{"compound": "Ag2 Al2 Se3 Te1", "space_group": "C2", "method": "r2SCAN+rVV10", "one-dimensional r.m.s. amplitude of vibration of silver atoms at 0 K [Å]": 0.055, "one-dimensional r.m.s. amplitude of vibration of aluminum atoms at 0 K [Å]": 0.054, "one-dimensional r.m.s. amplitude of vibration of tellurium atoms at 0 K [Å]": 0.042, "one-dimensional r.m.s. amplitude of vibration of selenium atoms at 0 K [Å]": 0.046}
{"compound": "Ir(111) on RuB2(110) (ruthenium diboride structure)", "method": "r2SCAN+rVV10", "equilibrium wetting angle θeq [deg]": 56}
{"compound": "AlSb", "space_group": "F-43m", "method": "revTPSS", "cell volume per atom [Å^3/atom]": 29.4, "experiment": "volume 28.86 Å³/atom (diffraction)"}
{"compound": "Ti3AuIn2", "space_group": "P4/mmm", "system": "197Au Mössbauer spectrum", "method": "r²SCAN", "nuclear quadrupole splitting of Au [mm/s]": -2.62, "EFG tensor eigenvalue Vzz for Au [×10²¹ V/m²]": -24.7, "EFG asymmetry parameter η at the Au site": 0.00}
{"compound": "BiClTe/GeBi2Te4 bilayer", "method": "HSE06 with a spin-orbit shift", "computed bandgap of GeBi2Te4 [eV]": 0.532, "computed bandgap of BiClTe [eV]": 1.337}
{"compound": "Au2 Ga1 Pd5", "space_group": "I4/mmm", "system": "197Au Mössbauer effect", "method": "r²SCAN", "nuclear quadrupole splitting of Au [mm/s]": 0.18, "EFG tensor eigenvalue Vzz for Au [×10²¹ V/m²]": 1.74, "EFG asymmetry parameter η at the Au site": 0.00}
{"compound": "Cd5TeSe4", "space_group": "P3m1", "method": "r2SCAN + spin-orbit coupling", "remark": "The undoped crystal's own electrons and holes change the coefficient by 10 μV/K or more up to 10¹⁹ per cm³ at 600 K and up to 10¹⁹ at 900 K, and the second set's often at heavier doping and lower temperature too. Those values, of which some even have their sign reversed, hang on the gap, and on giving electrons and holes the same relaxation time. r2SCAN usually makes a gap too narrow. HSE06 gives these bands a gap of 0.58 eV", "undoped conductivity σ along lattice vector c divided by scattering time τ at 300 K [×10¹⁸ per Ω m s]": 0.0078, "undoped conductivity σ along lattice vector c divided by scattering time τ at 600 K [×10¹⁸ per Ω m s]": 0.15, "undoped conductivity σ along lattice vector c divided by scattering time τ at 900 K [×10¹⁸ per Ω m s]": 0.43}
{"compound": "wurtzite-derived Mg2SbN3", "space_group": "Cmc2_1", "system": "tungsten substituting for antimony (WSb), in equilibrium with the phases into which the crystal would decompose", "method": "r2SCAN with HSE06 band edges", "remark": "further charges may be stable", "E_f(q = +1, EF = E_VBM) [eV]": -0.86}
{"compound": "Co2 Ni3 Pt3", "space_group": "Immm", "method": "r2SCAN + spin-orbit coupling", "mL(Co) with spins along the a direction [Bohr magnetons]": 0.073, "Co orbital moment for magnetization along the b axis [Bohr magnetons]": 0.074}
{"compound": "Br2 Ce1 P1 Pu1", "space_group": "P3m1", "method": "r2SCAN+rVV10", "ε2^inter(3 eV)": 4.6, "ε2^inter(5 eV)": 4.1}
{"compound": "Li3 S3 Sb1", "space_group": "Pna2_1", "method": "r²SCAN", "electron-polaron mass m_pol [m₀]": 1.0, "hole polaron effective mass [m₀]": 3.1}
{"compound": "Ag1 Au4 La2 Zn3", "space_group": "P-4m2", "method": "r²SCAN", "EFG tensor eigenvalue Vzz for Ag [×10²¹ V/m²]": -0.13}